Calculated properties

crystal, symmetry, system, observed, theory, remark, result
tetragonal AlHO, I4/mmm, -, -, r²SCAN, -, density 2.63 g/cm³; energy above competing phases 53 meV/atom; cohesive energy 4.74 eV/atom
"solid solution of 3 mol% MgTe in ZnTe, P-doped at a level of 10^18 cm⁻³, grown under hydrogen (10^−1 bar, 500 °C, anion share 0.25) and thermally annealed at 450 °C", -, -, -, VASP (PBEsol), -, log10 of the holes per cm³ 17.85; supersaturation -0.444 eV
tetragonal ZrAgAu, I4mm, -, -, r²SCAN, the magnetic order is undecided, largest atomic moment 0.23 μB; magnetisation 0.08 T; size of the spin polarisation at Fermi level 33 %; lead of parallel spins over the best other order -1 meV per magnetic atom
orthorhombic BaSc₂Se₄, Pnma, start: r²SCAN, -, GW (G₀W₀@r2SCAN), -, calculated band gap 2.28 eV
hexagonal NaAs₄O₆I, P6/mmm, -, -, r2SCAN+rVV10, -, formation energy -1.32 eV/atom
orthorhombic V₂MoO₈, Pmn2₁, -, V2MoO8 (Cmm2): volume 13.18 Å³/atom (diffraction), r2SCAN+rVV10, -, volume 12.9 Å³/atom
tetragonal Nd₂O₂Se, I4/mmm, -, Nd2O2Se (P-3m1): volume 19.12 Å³/atom (diffraction), r²SCAN, -, volume 19.7 Å³/atom
"ZrO2: monoclinic ZrO2 with 2 O, 1 Si and 1 H added, and 1 Zr removed, in charge state −1, structure 54f296", -, -, -, our DFT code (PBEsol), -, energy from the start 0.37 eV
Br–Si–Si–OH surface dimer under +0.5% strain, -, -, -, GGA-PBE, -, strain and crowding energy 0.01 eV per dimer; ionisation energy 4.95 eV
rhombohedral TlGaF₆, R-3, -, -, "r2SCAN, averaged at 300 K", -, mean hole mass 4.43 mₑ
hexagonal LaAuSi, P6₃/mmc, (10-12) face, -, GGA-PBE, -, surface energy 0.91 J/m2
LiPbF3, Pm-3m, -, -, HSE, -, calculated band gap 5.27 eV